DFT results

| Formula | Space group | Case | expt. | Theory | Remark | Result |
|---|---|---|---|---|---|---|
| WMoS₂Se₂ | Pm, #6 | nanosheet, 1 layer | - | rev-vdW-DF2 | doubtful | electron affinity (EA) 4.5 eV |
| Hf₂N₂O(100) | C2/m, #12 | 4.4 Å film | - | DFT (r2SCAN) | - | electron affinity (EA) 3.1 eV |
| zinc-blende InSb | F-43m | - | volume 34.12 Å³/atom (diffraction) | PET-MAD-S 1.6 (machine-learned potential) | - | cell volume per atom 35 Å^3/atom |
| rutile GeO₂(001) | P4₂/mnm, #136 | 7.2 Å film | - | DFT-LDA | - | VBM depth below vacuum 7.1 eV |